DFT results

PdPtS₂ in Pmmm, no spin
functional: r²SCAN
calculated electronic band gap: 0.20 eV

RbICl₄ in I4/mcm
functional: DD-r2SCANH with spin-orbit coupling
calculated electronic band gap: 4.15 eV

ScCoNiH6 in P-6m2
functional: r²SCAN
calculated electronic band gap: 0.00 eV

PbFCl-type LaSF
functional: GW (G₀W₀@r2SCAN)
calculated electronic band gap: 3.06 eV
lab value: band gap = 2.71 eV (powder, diffuse reflectance)